NH4(H3PO4)(H2PO4) (P21/c): calculated and measured properties

Volume. Calculations give 8.84 Å³/atom with r2SCAN+rVV10. In the lab it is 8.93 Å³/atom (diffraction).